At the SCAN level, Cr3B4 in Immm shows an a-axis length of 2.903 Å, a length of lattice vector b of 3.076 Å and a c lattice constant of 12.812 Å. When it is measured, a = 2.949, b = 2.992 Å (powder, X-ray diffraction, on the paper's own axes).